## C6H5N3 in P2_1/m, #11
r2SCAN+rVV10 results
energy above the convex hull: 308 meV per atom
cohesive energy (E_coh): 5.04 eV per atom
ρ: 1.46 g/cm^3

## Rb4NaNi3F12 in Im-3m
r2SCAN+U results
average QTAIM charge of Rb: 0.90 e
average QTAIM charge of Na: 0.90 e
average QTAIM charge of Ni: 1.57 e
average QTAIM charge of F: -0.77 e

## Ca1 Co2 O4 in I4_1/a, #88
r2SCAN+U results
NN Co–O separation: 1.83 angstrom
NN Ca–O separation: 2.40 angstrom

## Mn2InPaO6 in R3
r2SCAN+U results
number of electrons in occupied 6d states per Pa atom: 1.6
mean energy of the filled protactinium 6d states measured from the valence band edge: -4.21 eV
number of electrons in occupied 5f states per Pa atom: 1.5
mean energy of the filled protactinium 5f states measured from the valence band edge: -2.59 eV
number of electrons in occupied 2p states per O atom: 4.9
mean energy of the filled oxygen 2p states measured from the valence band edge: -3.07 eV

## orthorhombic NaBF4
r2SCAN + spin-orbit coupling results
spin-orbit-induced spin splitting in the valence band: 0.00 meV
k-linear spin-splitting coefficient of the valence band: 0.00 eV Å
CB spin splitting: 0.00 meV
spin-splitting strength α in the conduction band: 0.00 eV Å

## Cs1 S6 Sb1 in P2_1/c, #14
r2SCAN+rVV10 results
avg. Bader vol. (Cs): 38.3 Å3
avg. Bader vol. (Sb): 25.4 Å3
avg. Bader vol. (S): 27.4 Å3

## Ba2 Ir1 Ni1 in R3m, #160
r2SCAN+rVV10 results
calculated bandgap energy: 0.0 eV

## Hf1 Ni8 in I4/mmm, #139
r²SCAN results
net spin moment μS from a spin-orbit calculation: 3.32 μB per formula unit

## Cu1 O8 W2 Yb1 in P2/c, #13
r²SCAN results
V/N: 12 Å³ per atom
measured: volume = 12.07 Å³/atom (diffraction)

## Ni10 P3 Zn1 in P-3m1, #164
r²SCAN results
remark: metallic, and in good metals electrons carry most of the heat
K/G: 3.20
compressional wave velocity: 6.08 km s⁻¹
vt: 2.86 km s⁻¹
average sound speed v_avg: 3.22 km s⁻¹
Debye temperature θD: 431 K
minimum lattice thermal conductivity κ_min: 1.3 W m-1 K-1

## Al1 La1 O6 W1 in P312, #149
r2SCAN + spin-orbit coupling results
spin-orbit-induced spin splitting in the valence band: 23 meV
k-linear spin-splitting coefficient of the valence band: 0.20 eV Å
CB spin splitting: 3 meV
spin-splitting strength α in the conduction band: 0.06 eV Å

## As4 Ni4 Ta5 in I4/m, #87
r²SCAN results
average QTAIM charge of Ta: 1.00 e
average QTAIM charge of Ni: -0.15 e
average QTAIM charge of As: -1.11 e